Computed values

We ran DFT (LDA) on Mg4AlSn (space group P4/mmm) and found that its D(E) averaged from about 0.2 eV below to about 0.2 eV above EF is 0.340 states/eV per atom.
When Cu5Ga (space group Cmmm) (+1% biaxial strain in the (001) plane) is calculated with DFT-HSE06, the D(E) averaged from about 0.2 eV below to about 0.2 eV above EF is 0.230 states/eV per atom, the E(ε) − E(0) is 1.113 meV atom⁻¹ and the average of the two in-plane principal stresses (tension taken as positive) is 0.731 GPa.
We ran PET-OMAD-S (machine-learned potential) on Ti2Ag2InGa (space group P-6m2) and found that its average volume per atom is 17.0 Å³ per atom.
We ran AM05 on SrNiSnGe2 (space group I4mm) and found that its D(E) averaged from about 0.2 eV below to about 0.2 eV above EF is 0.374 states/eV per atom.
We ran DFT-HSE06 on CaLa2Te3 (space group P-3m1) and found that its formation energy is -1.81 eV/atom.
We ran DFT-r2SCAN on Sr3SSe2 (space group Immm) and found that its ω_max(Γ) of the simulation cell is 214.4 cm^-1.
We ran DFT-r2SCAN on ThOsH6 (space group R-3m) ((10-10)-plane biaxial strain: +2%) and found that its unit-cell edge length c is 11.86 Å, its density is 9.971 g/cm3, its mean nearest-neighbor separation is 1.788 Å, its shortest Os–X distance (X in the first shell) is 1.686 Å, its longest Os–neighbour distance in the first coordination sphere is 1.687 Å and its ε⊥ (normal to the (10-10) plane) is -1.151 %.
When alpha-TiCr2 ((001)-plane biaxial strain: -3%) is calculated with DFT-HSE06, the lowest zone-centre optic mode frequency (negative when imaginary) is 238.7 cm^-1.
We ran DFT-r2SCAN on ordered Ga0.25Al0.75N (space group R-3m) (uniaxially strained by -1.5% along [1-100]) and found that its theoretical electronic band gap is 3.74 eV. Measurements on Ga0.25Al0.75N (alloy, wurtzite, P63mc) find a band gap of 5.25 eV (film, 300 K, deep-UV photoluminescence).
We ran DFT-r2SCAN on Na2CsNbO4 (space group I-42m) and found that its lowest zone-centre optic mode frequency (negative when imaginary) is 91.45 cm^-1, its mean electronic dielectric constant ε∞ is 2.831, its direction-averaged n(0) is 1.683 and its Δn (ne − no) is 0.016.
When Ti3Ni (space group P4/mmm) is calculated with DFT-r2SCAN, the formation energy is -0.19 eV/atom.
We ran HISS on PCl2Br (space group P1) (constrained to the AsCl2Br lattice) and found that its theoretical lowest direct band-gap energy E_dir is 3.755 eV.